Q: What does PBE+rVV10L give for PbGeTi2O6 (I4mm, tetragonal) (-1% biaxial strain in the (001) plane)?
A: The hole mass (harmonic mean over directions) is 0.854 m_e.

Q: What does DFT (PBE) give for HfWC2 (P4/mmm, tetragonal) (on the lattice of HfTiC2)?
A: The elastic constant C13 is 107.4 GPa, the elastic constant C33 is 651.6 GPa, the elastic constant C44 is 172.8 GPa, the Poisson's ratio (Hill average) is 0.223, the longitudinal speed of sound in a polycrystal is 6.253 km/s and the transverse speed of sound in a polycrystal is 3.732 km/s.

Q: What does DFT (PBEsol) give for Sc2TaNbO8 (Immm, orthorhombic)?
A: The electron effective mass is 0.89 electron masses.

Task: estimate the GLLB-SC result for cubic K2SnBr6 (Fm-3m) (on the lattice of K2SeBr6) (remark: doubtful).
Answer: hole mass (harmonic mean over directions) 1.159 m_e

Task: estimate the DFT (PBE) result for Ba2In2O5 (Ima2, orthorhombic) (+1.5% uniaxial strain along [001]).
Answer: lattice constant a 16.74 Å, lattice constant b 6.210 Å, lattice constant c 6.135 Å, density 6.086 g/cm³, mean distance to the nearest neighbour 2.243 Å and shortest distance from Ba to its first shell of neighbours 2.673 Å
Experimentally, Ba2In2O5 (Ima2) has a = 16.754, b = 6.105, c = 5.973 Å (diffraction, on the paper's own axes).

Task: estimate the DFT (PBEsol) result for CsRbZrF6 (P-3m1, trigonal) (-0.75% uniaxial strain along [1-100]).
Answer: volume 18.3 Å³ per atom

Q: What does rVV10 give for MnSbS3 (R-3, rhombohedral) (-1.6% biaxial strain in the (0001) plane)?
A: The magnetic moment is 0.00 μB per atom.

Q: What does DFT (PBEsol) give for Ge5SiN8 (R-3m, rhombohedral)?
A: The elastic constant C13 is 83.35 GPa, the elastic constant C33 is 563.1 GPa and the elastic constant C44 is 156.4 GPa.